Q: What does HSE06 give for Cu3P [Pm-3m] (remark: without LO-TO splitting)?
A: The top optical phonon is 419 cm⁻¹.

Task: estimate the PBEsol result for Co5Pt [Cmmm] (remark: without LO-TO splitting).
Answer: top optical phonon 276 cm⁻¹

Q: What does vdW-DF2 give for Pt3Pb [Pm-3m] (on the lattice of Pt3Al) (remark: without LO-TO splitting)?
A: The top optical phonon is 192 cm⁻¹.

Task: estimate the PBEsol result for Y2Ni4SnSi3 [Amm2] (remark: without LO-TO splitting).
Answer: top optical phonon 413 cm⁻¹

Task: estimate the PBEsol result for SrZn3Al4 [P4/mmm] (remark: without LO-TO splitting).
Answer: top optical phonon 286 cm⁻¹

Q: What does PBEsol give for MgLaScCd [F-43m] (-1% uniaxial strain along [100]) (remark: without LO-TO splitting)?
A: The top optical phonon is 216 cm⁻¹.

Q: What does PET-OMat-S (machine-learned potential) give for GaInAsSb [P3m1] (remark: without LO-TO splitting)?
A: The top optical phonon is 238 cm⁻¹.

Task: estimate the SG4 result for Mg3Au2In [P4/mmm] (remark: without LO-TO splitting).
Answer: top optical phonon 274 cm⁻¹

Task: estimate the PBEsol result for Sc2RuNi [P4/mmm] (remark: without LO-TO splitting).
Answer: top optical phonon 322 cm⁻¹

Task: estimate the PET-OMAD-S (machine-learned potential) result for MgBe2As2 [P-3m1] (remark: without LO-TO splitting).
Answer: top optical phonon 465 cm⁻¹

Task: estimate the r2SCAN result for Nb5Pd [Cmmm] (-2% biaxial strain in the (010) plane) (remark: without LO-TO splitting).
Answer: top optical phonon 254 cm⁻¹

Task: estimate the HSE12s result for HfPtAu2 [P4/mmm] (remark: without LO-TO splitting).
Answer: top optical phonon 142 cm⁻¹

Q: What does PET-OMat-S (machine-learned potential) give for Nb3Au2 [I4/mmm] (+3% uniaxial strain along [100], other dimensions held) (remark: without LO-TO splitting)?
A: The top optical phonon is 224 cm⁻¹.

Q: What does r2SCAN+D3(BJ) give for VF2Cl2 [P2/c] (at 6 GPa) (remark: without LO-TO splitting)?
A: The top optical phonon is 603 cm⁻¹.

Q: What does PBEsol give for TiNbMoCu [F-43m] (-0.5% biaxial strain in the (001) plane) (remark: without LO-TO splitting)?
A: The top optical phonon is 239 cm⁻¹.

Task: estimate the PBEsol result for Zr2CoNi [P2_1/m] (remark: without LO-TO splitting).
Answer: top optical phonon 223 cm⁻¹

Task: estimate the SevenNet-0 (machine-learned potential) result for Zr2TiCu [P4/mmm] (+1% biaxial strain in the (100) plane) (remark: without LO-TO splitting).
Answer: top optical phonon 154 cm⁻¹

Task: estimate the r2SCAN result for Ca2PdIn [P4/mmm] (remark: without LO-TO splitting).
Answer: top optical phonon 211 cm⁻¹

Task: estimate the r2SCAN result for Ti3Sn [Pm-3m] (-0.5% uniaxial strain along [111]) (remark: without LO-TO splitting).
Answer: top optical phonon 252 cm⁻¹

Q: What does PBEsol give for Sn2Si3 [Imm2] (at 6 GPa) (remark: without LO-TO splitting)?
A: The top optical phonon is 485 cm⁻¹.

Task: estimate the PBEsol result for NaSbS [P2_1/m] (remark: without LO-TO splitting).
Answer: top optical phonon 365 cm⁻¹

Task: estimate the PET-OMAD-S (machine-learned potential) result for TiAgZnCd [P4mm] (remark: without LO-TO splitting).
Answer: top optical phonon 226 cm⁻¹

Q: What does PET-MAD-S 1.6 (machine-learned potential) give for CsAuF6 [R-3m] (-0.5% biaxial strain in the (0001) plane) (remark: without LO-TO splitting)?
A: The top optical phonon is 616 cm⁻¹.
In the lab, unstrained CsAuF6 (R-3) shows a highest zone-centre phonon of 640 cm⁻¹ (powder, infrared absorption).

Task: estimate the PET-OMat-S (machine-learned potential) result for Sn4GeTe5 [I4] (+2.25% shear strain between [100] and [001]) (remark: doubtful: the cells may differ in a second way, such as a distortion that only some of them made, so their differences needn't come from the stated change; without LO-TO splitting).
Answer: top optical phonon 130 cm⁻¹

Task: estimate the PBEsol result for SnGe5Se5Te [P3m1] (at 1 GPa) (remark: without LO-TO splitting).
Answer: top optical phonon 192 cm⁻¹

Task: estimate the r2SCAN result for CuGaS2 [Cc] (remark: without LO-TO splitting).
Answer: top optical phonon 361 cm⁻¹
Experimentally, CuGaS2 (chalcopyrite, I-42d) has a highest zone-centre phonon of 372 cm⁻¹ (Raman spectroscopy).

Task: estimate the EAM (force field) result for NiPt5Fe2 [I4/mmm] (remark: without LO-TO splitting).
Answer: top optical phonon 221 cm⁻¹

Q: What does SevenNet-l3i5 (machine-learned potential) give for MoPt3Al2 [P4/mmm] (on the lattice of MoRu3Al2) (remark: without LO-TO splitting)?
A: The top optical phonon is 372 cm⁻¹.

Task: estimate the PBEsol result for WTaPd4 [P4/mmm] (remark: without LO-TO splitting).
Answer: top optical phonon 212 cm⁻¹

Q: What does PBEsol give for MgZn3S4 [P-4m2] (remark: without LO-TO splitting)?
A: The top optical phonon is 398 cm⁻¹.

Q: What does PBEsol give for Cs3Li3P2 [R-3m] (remark: without LO-TO splitting)?
A: The top optical phonon is 523 cm⁻¹.

Task: estimate the r2SCAN result for Zr4CdGa [I422] (remark: without LO-TO splitting).
Answer: top optical phonon 245 cm⁻¹